Simulation summary

CdCl2 in P-3m1 by PBE+D3(BJ) -> calculated smallest direct gap 3.553 eV [experimental value: CdCl2 (R-3m): band gap 6.4 eV (single crystal, near-normal-incidence reflectance)]
Ca2Ta2O7 in Fd-3m by HSEsol -> calculated smallest direct gap 3.633 eV
LaLuO3 in P3m1 by HSEsol -> calculated smallest direct gap 5.807 eV [experimental value: LaLuO3 (Pnma): optical gap 5.6 eV (at an unstated temperature, on a single crystal)]
BaAg2S2 in P-3m1 by PBE+D3(BJ) -> calculated smallest direct gap 0.845 eV
ordered Sc0.75Al0.25N in P4/mmm by GGA-PBEsol (remark: doubtful: the gap is so narrow that the bands may be crossed or inverted) -> calculated smallest direct gap 0.074 eV
BaSrTi2O6 in Cm, (001)-plane biaxial strain: -2% by HSE -> calculated smallest direct gap 3.969 eV [experimental value: BaSrTi2O6 (alloy, Pm-3m): smallest direct gap 3.96 eV (film, optical transmittance)]
MgHfO3 in R3m by PW91 -> calculated smallest direct gap 2.736 eV
Sr2PbTi3O9 in P4/mmm, (001)-plane biaxial strain: -1% by r²SCAN -> calculated smallest direct gap 2.439 eV
ordered Sc0.5Ga0.5N in R-3m by LDA -> calculated smallest direct gap 2.788 eV
fluorite CeO2, +3% uniaxial strain parallel to [111] by HSE -> calculated smallest direct gap 3.565 eV [experimental value: unstrained CeO2 (cubic fluorite, Fm-3m): smallest direct gap 3.27 eV (powder, UV-vis absorption)]
ordered Mg0.5Cd0.5Te in R3m, (0001)-plane biaxial strain: -3% by GLLB-SC -> calculated smallest direct gap 2.447 eV
YSc4InN6 in Amm2, (001)-plane biaxial strain: -2.4% by rev-vdW-DF2 -> calculated smallest direct gap 1.034 eV
ordered Hf0.75Zr0.25O2 in P-42m, +1% uniaxial strain parallel to [001] by GGA-PBE -> calculated smallest direct gap 4.567 eV
ordered Ga0.5Al0.5N in R3m by PBE0@PBE -> calculated smallest direct gap 4.670 eV
CdZnI4, sheet by HSE -> calculated smallest direct gap 3.289 eV
cubic perovskite SrZrO3 by HSE -> calculated smallest direct gap 5.186 eV